Simulation summary

triclinic Li2Mn3SbO8 (space group P-1)
functional: r2SCAN+U
energy of formation: -2.02 eV per atom

triclinic C10H26Cl2N6NiO8 (space group P-1)
functional: r2SCAN+rVV10
volume: 8.9 Å³ per atom
experiment: volume 9.46 Å³/atom (293 K, diffraction)

TiNi6Al3 (space group P21/m)
functional: r2SCAN
energy of formation: -0.53 eV per atom

tetragonal LiYOTe (space group P4/nmm)
functional: r2SCAN + spin-orbit coupling
valence spin splitting: 0.00 meV
valence spin splitting coefficient α: 0.00 eV Å
conduction spin splitting: 0.00 meV
conduction spin splitting coefficient α: 0.00 eV Å

trigonal RbNaTaCl6 (space group P-31c)
functional: r2SCAN+rVV10
field gradient Vzz (Rb): -1.87 ×10²¹ V/m²
field gradient's asymmetry (Rb): 0.39
quadrupole coupling size (Rb): 6.05 MHz
highest NQR line (Rb): 3.10 MHz
field gradient Vzz (Na): 0.29 ×10²¹ V/m²
field gradient's asymmetry (Na): 0.21

hexagonal GdPdHg (space group P-62m)
functional: r2SCAN
nearest neighbours (Pd–Hg): 2.81 Å
nearest neighbours (Gd–Pd): 3.04 Å

ScRuH (space group Pmma)
functional: r2SCAN
field gradient Vzz (Sc): 0.53 ×10²¹ V/m²
field gradient's asymmetry (Sc): 0.57
quadrupole coupling size (Sc): 2.81 MHz
highest NQR line (Sc): 0.582 MHz
field gradient Vzz (Ru): -1.88 ×10²¹ V/m²
field gradient's asymmetry (Ru): 0.67

tetragonal SrAlSi (space group I41md)
functional: r2SCAN
states at the Fermi level per eV per atom of its element (Sr 4d): 0.53
states at the Fermi level per eV per atom of its element (Al 3p): 0.33
states at the Fermi level per eV per atom of its element (Si 3p): 0.23

monoclinic BaV2MoO8 (space group C2/m)
functional: r2SCAN+U shifted to the HSE06 gap
theoretical onset above band gap: 0.17 eV
onset of direct absorption at 10 per μm: 2.54 eV
direct absorption at 589 nm: 0.10 per μm
efficiency of an ideal solar cell 0.5 μm thick by direct absorption: 16.7 %

tetragonal MgZn2In (space group P4/mmm)
functional: r2SCAN
plasma frequency: 9.71 eV
rms Fermi velocity: 14.8 ×10⁵ m/s
resistivity times mean free path: 7.90 ×10⁻¹⁶ Ω m²
lowest plasma frequency: 9.48 eV
highest plasma frequency: 10.15 eV
resistivity times mean free path along best axis: 7.29 ×10⁻¹⁶ Ω m²

triclinic TlTiHF6 (space group P1)
functional: r2SCAN + spin-orbit coupling
valence spin splitting: 0.00 meV
conduction spin splitting: 0.00 meV

trigonal Ba3YSn2O9 (space group P-3m1)
functional: r2SCAN
field gradient Vzz (Y): -1.86 ×10²¹ V/m²
field gradient's asymmetry (Y): 0.00
field gradient Vzz (Sn): 1.43 ×10²¹ V/m²
field gradient's asymmetry (Sn): 0.00

tetragonal NaAgO (space group I4/mmm)
functional: r2SCAN
mean Bader basin volume (Na): 8.6 Å³
mean Bader basin volume (Ag): 27.4 Å³
mean Bader basin volume (O): 14.8 Å³

tetragonal Rb4SiS4 (space group P42/nmc)
functional: r2SCAN+rVV10
hole mass (in the ab plane): 7.1 m_e
hole mass (along c): 11 m_e

rhombohedral Ge2O3 (space group R-3)
functional: HSE06
theoretical band gap: 3.89 eV

monoclinic BaLaGaS4 (space group P21/m)
functional: r2SCAN+rVV10
quadrupole coupling size (La): 50.5 MHz
highest NQR line (La): 9.74 MHz
field gradient Vzz (Ga): -1.45 ×10²¹ V/m²
field gradient's asymmetry (Ga): 0.09
quadrupole coupling size (Ga): 6.00 MHz
highest NQR line (Ga): 3.00 MHz